Relaxed structures from a DFT study of diamond (Fd-3m) with Te on 1.56% of the C sites (2.8×10²¹ cm⁻³); periodic array of neutral dopants, at the undoped r2SCAN lattice

They can include metastable forms, forms that only their symmetry keeps from distorting, and reference structures, such as a clean host or a free molecule. Many lattices were held, and may come from another functional.

A doped cell (63 C and 1 Te atoms), relaxed in r2SCAN on the undoped crystal's lattice:
64
Lattice="7.1195 0 0 0 7.1195 0 0 0 7.1195" pbc="T T T"
C 5.784 2.238 0.447
C 4.018 4.004 0.447
C 0.438 0.502 0.502
C 4.008 0.454 0.454
C 2.234 2.228 0.454
C 0.471 3.966 0.495
C 2.282 5.778 0.502
C 5.746 5.811 0.495
C 3.117 1.337 1.337
C 4.897 3.117 1.323
C 6.676 4.896 1.344
C 6.682 1.362 1.362
C 1.336 3.093 1.365
C 3.142 4.902 1.362
C 1.341 6.681 1.355
C 4.873 6.675 1.365
C 5.784 0.447 2.238
C 2.234 0.454 2.228
C 0.446 2.215 2.215
C 4.005 2.225 2.225
C 2.227 4.004 2.238
C 5.771 3.991 2.2
C 0.448 5.787 2.232
C 3.995 5.786 2.215
C 4.897 1.323 3.117
C 1.336 1.365 3.093
C 3.103 3.117 3.117
C 6.665 3.066 3.066
C 1.326 4.9 3.117
C 4.846 4.885 3.066
C 3.144 6.675 3.093
C 6.68 6.666 3.117
C 0.395 3.93 3.93
C 5.71 5.735 3.93
C 4.018 0.447 4.004
C 0.471 0.495 3.966
C 2.227 2.238 4.004
C 5.771 2.2 3.991
C 3.98 3.991 3.991
C 2.275 5.811 3.966
C 6.322 4.542 4.542
C 1.532 6.871 4.753
C 6.676 1.344 4.896
C 3.142 1.362 4.902
C 1.326 3.117 4.9
C 4.846 3.066 4.885
C 3.124 4.896 4.896
C 4.897 6.666 4.9
C 5.71 3.93 5.735
Te 0.369 5.709 5.709
C 2.282 0.502 5.778
C 5.746 0.495 5.811
C 0.448 2.232 5.787
C 3.995 2.215 5.786
C 2.275 3.966 5.811
C 4.012 5.787 5.787
C 1.341 1.355 6.681
C 4.873 1.365 6.675
C 3.144 3.093 6.675
C 6.68 3.117 6.666
C 4.897 4.9 6.666
C 3.135 6.681 6.681
C 1.532 4.753 6.871
C 6.533 6.871 6.871

A doped cell (63 C and 1 Te atoms, net moment 0.9 μB), relaxed in r2SCAN on the undoped crystal's lattice:
64
Lattice="7.1195 0 0 0 7.1195 0 0 0 7.1195" pbc="T T T"
C 0.42 0.501 0.501
C 3.994 0.452 0.452
C 2.232 2.214 0.452
C 5.778 2.236 0.452
C 0.47 3.949 0.501
C 4.015 3.998 0.452
C 2.281 5.76 0.501
C 5.728 5.809 0.501
C 3.112 1.332 1.332
C 4.897 3.118 1.332
C 6.677 4.897 1.342
C 1.332 6.672 1.342
C 6.673 1.367 1.367
C 1.336 3.083 1.367
C 3.147 4.894 1.367
C 4.863 6.676 1.367
C 2.232 0.452 2.214
C 5.778 0.452 2.236
C 0.445 2.225 2.225
C 4.005 2.225 2.225
C 2.232 3.998 2.236
C 5.778 3.998 2.214
C 0.445 5.785 2.225
C 4.005 5.785 2.225
C 4.897 1.332 3.118
C 1.336 1.367 3.083
C 3.112 3.118 3.118
C 6.673 3.083 3.083
C 1.332 4.897 3.108
C 4.863 4.894 3.083
C 3.147 6.676 3.083
C 6.677 6.672 3.108
C 0.47 0.501 3.949
C 0.42 3.949 3.949
C 2.281 5.809 3.949
C 5.728 5.76 3.949
C 4.015 0.452 3.998
C 2.232 2.236 3.998
C 5.778 2.214 3.998
C 3.994 3.998 3.998
C 6.461 4.681 4.681
C 1.549 6.888 4.681
C 6.677 1.342 4.897
C 3.147 1.367 4.894
C 1.332 3.108 4.897
C 4.863 3.083 4.894
C 3.122 4.897 4.897
C 4.887 6.672 4.897
C 2.281 0.501 5.76
C 5.728 0.501 5.809
C 0.445 2.225 5.785
C 4.005 2.225 5.785
C 2.281 3.949 5.809
C 5.728 3.949 5.76
Te 0.445 5.785 5.785
C 4.005 5.785 5.785
C 1.332 1.342 6.672
C 4.863 1.367 6.676
C 3.147 3.083 6.676
C 6.677 3.108 6.672
C 4.887 4.897 6.672
C 3.122 6.672 6.672
C 1.549 4.681 6.888
C 6.461 6.888 6.888

A doped cell (63 C and 1 Te atoms), relaxed in r2SCAN on the undoped crystal's lattice:
64
Lattice="7.1195 0 0 0 7.1195 0 0 0 7.1195" pbc="T T T"
C 0.422 0.501 0.501
C 3.995 0.452 0.452
C 2.231 2.215 0.452
C 5.778 2.235 0.452
C 0.468 3.949 0.501
C 4.015 3.998 0.452
C 2.281 5.762 0.501
C 5.729 5.807 0.501
C 3.113 1.333 1.333
C 4.897 3.117 1.333
C 6.677 4.897 1.343
C 1.332 6.672 1.343
C 6.674 1.366 1.366
C 1.336 3.083 1.366
C 3.146 4.894 1.366
C 4.863 6.675 1.366
C 2.231 0.452 2.215
C 5.778 0.452 2.235
C 0.445 2.225 2.225
C 4.005 2.225 2.225
C 2.231 3.998 2.235
C 5.778 3.998 2.215
C 0.445 5.785 2.225
C 4.005 5.785 2.225
C 4.897 1.333 3.117
C 1.336 1.366 3.083
C 3.113 3.117 3.117
C 6.674 3.083 3.083
C 1.332 4.897 3.107
C 4.863 4.894 3.083
C 3.146 6.675 3.083
C 6.677 6.672 3.107
C 0.468 0.501 3.949
C 0.422 3.949 3.949
C 2.281 5.807 3.949
C 5.729 5.762 3.949
C 4.015 0.452 3.998
C 2.231 2.235 3.998
C 5.778 2.215 3.998
C 3.995 3.998 3.998
C 6.47 4.69 4.69
C 1.54 6.879 4.69
C 6.677 1.343 4.897
C 3.146 1.366 4.894
C 1.332 3.107 4.897
C 4.863 3.083 4.894
C 3.123 4.897 4.897
C 4.887 6.672 4.897
C 2.281 0.501 5.762
C 5.729 0.501 5.807
C 0.445 2.225 5.785
C 4.005 2.225 5.785
C 2.281 3.949 5.807
C 5.729 3.949 5.762
Te 0.445 5.785 5.785
C 4.005 5.785 5.785
C 1.332 1.343 6.672
C 4.863 1.366 6.675
C 3.146 3.083 6.675
C 6.677 3.107 6.672
C 4.887 4.897 6.672
C 3.123 6.672 6.672
C 1.54 4.69 6.879
C 6.47 6.879 6.879

A doped cell (63 C and 1 Te atoms), relaxed in r2SCAN on the undoped crystal's lattice:
64
Lattice="7.1195 0 0 0 7.1195 0 0 0 7.1195" pbc="T T T"
C 5.783 2.252 0.447
C 4.032 4.003 0.447
C 0.422 0.536 0.499
C 3.998 0.46 0.453
C 2.241 2.217 0.453
C 0.503 3.956 0.494
C 2.316 5.761 0.499
C 5.736 5.842 0.494
C 3.114 1.334 1.336
C 4.906 3.125 1.324
C 6.69 4.909 1.324
C 1.338 6.677 1.338
C 6.68 1.381 1.37
C 1.357 3.075 1.375
C 3.161 4.899 1.37
C 4.855 6.696 1.375
C 2.225 0.445 2.225
C 5.777 0.46 2.232
C 0.45 2.218 2.232
C 4.008 2.228 2.222
C 2.241 3.996 2.232
C 5.783 4.003 2.198
C 0.451 5.79 2.215
C 3.998 5.789 2.232
C 1.328 1.343 3.106
C 4.894 1.334 3.116
C 3.114 3.114 3.115
C 6.68 3.079 3.069
C 1.335 4.89 3.095
C 4.86 4.899 3.069
C 3.124 6.667 3.106
C 6.671 6.674 3.095
C 0.422 3.95 3.913
C 5.731 5.76 3.913
C 4.005 0.445 4.005
C 0.446 0.468 3.981
C 2.225 2.225 4.005
C 5.777 2.217 3.989
C 3.997 3.996 3.989
C 2.249 5.786 3.981
C 6.472 4.691 4.581
C 1.438 6.777 4.792
C 3.124 1.343 4.902
C 6.671 1.355 4.895
C 1.337 3.112 4.893
C 4.855 3.075 4.873
C 3.135 4.89 4.895
C 4.892 6.676 4.893
C 5.736 3.955 5.726
C 2.249 0.468 5.784
C 5.731 0.536 5.809
C 0.451 2.235 5.779
C 3.998 2.218 5.78
C 2.316 3.951 5.808
C 4.015 5.79 5.779
Te 0.31 5.649 5.919
C 1.335 1.355 6.679
C 4.86 1.381 6.67
C 3.161 3.08 6.67
C 6.69 3.126 6.659
C 4.907 4.91 6.659
C 3.135 6.674 6.679
C 1.648 4.692 6.877
C 6.473 6.987 6.878
